Calculated properties

According to r2SCAN meta-GGA, sperrylite (As2Pt) has a cell volume per atom of 18 A^3/atom. Measurements on it find a volume of 17.70 Å³/atom (diffraction). At the PET-MAD-S 1.6 (machine-learned potential) level, BiGe2Sb3Se8 (C222) shows a wavenumber of the lowest-lying optical phonon at the Brillouin zone centre (negative if imaginary) of -144.9 cm^-1.